Formula; Symmetry; Case; Functional; Remark; Result; experiment
YGa2; P6/mmm; dilute Mg solute; r2SCAN; -; "ΔH_sol(Mg on Y site) 0.24 eV; E_sol(Mg_Y) at the solubility limit 0.60 eV; Mg_Y defect relaxation volume ΔV_rel -1.4 Å³; solute–vacancy binding energy of Mg substituting for Y 0.22 eV"; -
AlBPN; R3m; -; TASK; -; computed Eg,dir^TASK − Eg,fund^TASK 1.19 eV; -
Pb2Ta2O7; R-3m; -; r2SCAN; -; "D_calc 9.85 g/cc; decomposition energy ΔEd (compound minus competing phases) 56 meV per atom; cohesive energy of the solid 6.24 eV per atom"; -
BiLaO6SrZn; P21; -; HSE06; -; "computed direct band gap 2.41 eV; computed band gap in the presence of spin-orbit coupling 2.42 eV"; -
Ti6ON2; P-31m; (2-1-12) surface; r2SCAN; -; work function 3.1 eV; -
Au4Nb7Pd4Pt12; Cm; -; r2SCAN; -; "shear modulus 80 GPa; E 214 GPa"; -
Al4CaO16PbSi4; P-3; -; r2SCAN+rVV10; -; computed band gap 5.0 eV; -
HfMoPbTa; C2/m; -; PBEsol; -; formation energy -0.1 eV per atom; -
Cs2S2Te2Zn3; Ima2; -; r2SCAN; -; "shear modulus 14 GPa; E 35 GPa"; -
Gd8O32OsTa7; C2; -; HSE06; -; computed band gap in the presence of spin-orbit coupling 2.59 eV; -
pyrite-type O2Sn; Pa-3; -; r2SCAN; -; B0 229 GPa; bulk modulus 246 GPa (powder, multi-anvil X-ray diffraction)
Ni5Pd2; Ibam; -; r2SCAN; -; net magnetic moment μ 0.6 μB/atom; -
As4CrMo4; I4/m; -; PBEsol; -; "D_calc 8.45 g/cc; decomposition energy ΔEd (compound minus competing phases) 16 meV per atom; DOS at EF 0.71 per eV per atom"; -
IrLiSn2; P-3m1; -; r2SCAN+rVV10; -; net magnetic moment μ 0.0 μB/atom; -
Fe7Mn2Si3(10-14) slab; P3m1; -; RPBE; on the second side of (10−14), next to Fe and Mn; "dissociation barrier of adsorbed N2 (RPBE) 1.39 eV; RPBE energy barrier for dissociative chemisorption of N2(g) 1.03 eV; RPBE energy of the N2 dissociation transition state relative to the gas-phase molecule and clean surface 1.03 eV"; -
B2CdHg3In2O10; Pbam; -; r2SCAN; -; V/N 13 Å^3/atom; -
Al2Mg2O5; C2/m; copper at an interstitial site (Cu_i); the study of a defect (r2SCAN, against HSE06's band edges); -; "defect formation energy for a midgap Fermi level, minimized over the allowed atomic chemical potentials 4.53 eV; copper interstitial defect formation energy relative to the pure element, with the Fermi level at midgap 4.53 eV"; -
Mg7SnY2; P4/mmm; -; r2SCAN; -; net magnetic moment μ 0.0 μB/atom; -
C2NbZr; P63/mmc; -; r2SCAN; -; "D_calc 7.16 g/cc; decomposition energy ΔEd (compound minus competing phases) 65 meV per atom; cohesive energy of the solid 7.62 eV per atom; DOS at EF 0.60 per eV per atom"; -
AlBe15CuMg7Te32Zn8; P-42m; beryllium-site lithium (Li_Be); the study of a defect (r2SCAN, against HSE06's band edges, with one trapped carrier's self-interaction removed); -; defect formation energy for a midgap Fermi level, minimized over the allowed atomic chemical potentials -0.13 eV; -
Y3CoSi4; P-62c; -; r2SCAN; -; "shear modulus 45 GPa; E 115 GPa"; -
Ga16In8N23P; Pm; -; HSE06; -; "computed band gap in the presence of spin-orbit coupling 1.91 eV; D_calc 6.41 g/cc; decomposition energy ΔEd (compound minus competing phases) 93 meV per atom"; -
Al5As3S3; P21; Ge on As's site; the study of a defect (r2SCAN+rVV10, along one configuration coordinate); -; "room-temperature linewidth of the acceptor emission band 0.35 eV; total Huang-Rhys (HR) factor of the defect centre 9.4"; -
Be2CdSe3(110) slab; Cmc21; -; r2SCAN; -; γ_surf 0.4 J m-2; -
LiHf4Zn2Al17; Cmmm; -; r2SCAN; -; V/N 16 Å^3/atom; -
TiRu4AlGe2; I4/mmm; -; r2SCAN; -; formation energy -0.6 eV per atom; -
Al5Lu5MgO18Si; Cm; -; r2SCAN; -; "D_calc 6.85 g/cc; decomposition energy ΔEd (compound minus competing phases) 125 meV per atom; cohesive energy of the solid 6.65 eV per atom"; -
AsBr3Sr3; Pm-3m; -; HSE06; -; computed direct band gap 2.29 eV; -
Sr16Ti6IrNbO32; P-1; -; r2SCAN; -; "lightest principal electron mass 0.69 m_0; conduction-band density of states effective mass 2.88 m_0; vertical energy gap from the conduction band edge to the next band up 0.74 eV; smallest splitting between the lowest and next conduction bands near the conduction band minimum 0.39 eV; splitting between the spin-up and spin-down conduction band minima 0.00 eV; mh* along the lightest direction 3.52 m_0"; -
C3GeTi4; R-3m; -; r2SCAN; -; formation energy -0.9 eV per atom; -
C4HfTi3; R-3m; -; PBEsol; -; formation energy -0.9 eV per atom; -
YSc2SbO7; Cmcm; interstitial Cl; r2SCAN, against HSE06's band edges; -; "donor ionization energy ΔED from the conduction band edge 3.12 eV; defect acceptor level above the valence band edge 2.68 eV; depth of the deepest CTL from the closest band edge 2.66 eV"; -